Simulation summary

Zn8S4Te3Se [P3m1] / PET-OMat-S (machine-learned potential) (remark: without LO-TO splitting) / top zone-centre optical mode: 290 cm⁻¹
trigonal YInN₂ [P3m1] / PET-OMAD-S (machine-learned potential) (remark: without LO-TO splitting) / top zone-centre optical mode: 534 cm⁻¹
monoclinic ordered W₀.₅Mo₀.₅N [C2/m] / MACE-MPA-0 (machine-learned potential) (remark: without LO-TO splitting) / top zone-centre optical mode: 626 cm⁻¹
Janus SnSSe [P3m1], (0001) in-plane biaxial strain of +1.5% / PBE+D3(BJ) (remark: without LO-TO splitting) / top zone-centre optical mode: 296 cm⁻¹
Hg4S2SeTe [P3m1] / Stillinger-Weber (force field) (remark: without LO-TO splitting) / top zone-centre optical mode: 335 cm⁻¹
trigonal Ce₂SnO₆ [P3̄m1] / MACE-MPA-0+D3(BJ) (machine-learned potential) (remark: without LO-TO splitting) / top zone-centre optical mode: 532 cm⁻¹
MgAlSi [P4/nmm] / GGA-PBEsol (remark: without LO-TO splitting) / top zone-centre optical mode: 358 cm⁻¹
molybdenum(IV) selenide (MoSe₂), ultrathin sheet, biaxially strained in plane by +1.5% / Stillinger-Weber (force field) (remark: without LO-TO splitting) / top zone-centre optical mode: 404 cm⁻¹
monoclinic CoAgCu₄ [Pm] / SevenNet-l3i5 (machine-learned potential) (remark: without LO-TO splitting) / top zone-centre optical mode: 265 cm⁻¹
wurtzite germanium carbide [P6₃mc], at 4.5 GPa / GGA-PBEsol (remark: without LO-TO splitting) / top zone-centre optical mode: 776 cm⁻¹
WMoS2Se2 [P3m1], +3% biaxial strain in the (0001) plane / PBE+D3(BJ) (remark: without LO-TO splitting) / top zone-centre optical mode: 424 cm⁻¹
tetragonal VFeN₂ [P4̄m2] / MACE-MPA-0 (machine-learned potential) (remark: without LO-TO splitting) / top zone-centre optical mode: 405 cm⁻¹
trigonal ordered Cd₀.₅Zn₀.₅Te [P3m1], (0001) in-plane biaxial strain of -0.8% / bond-order (force field) (remark: without LO-TO splitting) / top zone-centre optical mode: 228 cm⁻¹
rhombohedral InGaAsSb [R3m], (0001) in-plane biaxial strain of +1.2% / MACE-MPA-0 (machine-learned potential) (remark: without LO-TO splitting) / top zone-centre optical mode: 201 cm⁻¹
LaIrGe3 [I4mm], at 2 GPa / MACE-MPA-0 (machine-learned potential) (remark: without LO-TO splitting) / top zone-centre optical mode: 252 cm⁻¹
orthorhombic Hf₂GeO₆ [Immm] / r²SCAN (remark: without LO-TO splitting) / top zone-centre optical mode: 694 cm⁻¹
trigonal Sn₂Ge₃Pb₃ [P3m1] / MACE-MPA-0 (machine-learned potential) (remark: without LO-TO splitting) / top zone-centre optical mode: 198 cm⁻¹
tetragonal lanthanum orthoniobate (LaNbO₄) [P4̄m2] / r²SCAN (remark: without LO-TO splitting) / top zone-centre optical mode: 642 cm⁻¹; vs expt.: LaNbO4 (C2/c): highest zone-centre phonon 803 cm⁻¹ (at room temperature, by Raman spectroscopy, on a polycrystal)
hexagonal beryllium (Be) [P6₃/mmc] / GGA-PBE (remark: without LO-TO splitting) / top zone-centre optical mode: 697 cm⁻¹
2H-tungsten(IV) selenide [P6₃/mmc], (0001) in-plane biaxial strain of -2.25% / rev-vdW-DF2 (remark: without LO-TO splitting) / top zone-centre optical mode: 306 cm⁻¹; vs expt.: unstrained WSe2 (P63/mmc): highest zone-centre phonon 310 cm⁻¹ (resonant Raman scattering)
trigonal ordered InSe₀.₅S₀.₅ [P3̄m1] / PBE+D3 (remark: without LO-TO splitting) / top zone-centre optical mode: 271 cm⁻¹
orthorhombic HfNbTi₂O₈ [C222] / PET-OMat-S (machine-learned potential) (remark: without LO-TO splitting) / top zone-centre optical mode: 790 cm⁻¹
tetragonal Ba₂SnPbO₆ [P4/mmm] / GGA-PBEsol (remark: without LO-TO splitting) / top zone-centre optical mode: 642 cm⁻¹
KLuS2 [R-3m], +1.5% biaxial strain in the (10-10) plane / r²SCAN (remark: without LO-TO splitting) / top zone-centre optical mode: 282 cm⁻¹; vs expt.: unstrained KLuS2 (R-3m): highest zone-centre phonon 287 cm⁻¹ (single crystal, 300 K, Raman)